Q: What does r2SCAN+rVV10 give for In4Ga2As5Sb in P1?
A: The computed E_LUMO − E_HOMO is 0.000 eV.

Q: What does HSE06 give for Ba2CuSi2O7 in P-42_1m?
A: The a is 8.316 Å, the c is 5.308 Å, the mass per unit volume is 4.581 g cm⁻³, the mean nearest-neighbour distance is 1.819 Å and the Ba–neighbour distance averaged over the 8 closest atoms is 2.815 Å.
In the lab, Ba2CuSi2O7 (P-421m) shows a = 8.284, c = 5.313 Å (diffraction).

Task: estimate the LDA (VWN) result for the Ti2CSb(11-20) surface in R-3m (d_slab = 9.6 Å).
Answer: mean density of states in a window of roughly ±0.2 eV centred on EF 0.736 states/eV per atom

Q: What does MS-PBEl give for a sodium-for-zirconium substitution in MAX-phase Zr2InN (site fraction 1/16)?
A: The mean density of states in a window of roughly ±0.4 eV centred on EF is 0.353 states/eV per atom.

Q: What does OFR2 give for SrPtIn in P31m?
A: The mean density of states in a window of roughly ±0.4 eV centred on EF is 0.502 states/eV per atom.

Q: What does r2SCAN+rVV10 give for molybdic anhydride-II in P2_1/m?
A: The computed maximum bandgap in the neighbourhood of the Fermi energy is 2.327 eV and the computed E_LUMO − E_HOMO is 2.327 eV.
Measurements on MoO3 (orthorhombic layered, Pnma) find a band gap of 3.0 eV.

Q: What does SOGGA give for ScHfIrRh in F-43m?
A: The mean density of states in a window of roughly ±0.4 eV centred on EF is 0.632 states/eV per atom.

Q: What does r2SCAN give for a neutral Lu vacancy (site 1 of 2) in Lu2ScAlO6 in R3 (40-atom cell, from the pure elements)?
A: The E_f is 14.32 eV.